{"formula": "InGaAl2O6", "sg": "R3", "case": "-3% uniaxial strain along [11-20]", "xc": "DFT-PBE", "mean atomic volume [Å³ per atom]": 9.9}
{"formula": "EuGa2P2", "sg": "P2/m, no. 10", "xc": "PBE+U", "cell length a [Å]": 9.387, "unit-cell parameter b [Å]": 3.939, "unit cell dimension c [Å]": 12.22, "∠(a, c) of the conventional cell [deg]": 95.90, "expt.": "a = 9.282, b = 3.897, c = 12.078 Å (single crystal, 100 K, single-crystal X-ray diffraction, on the paper's own axes)"}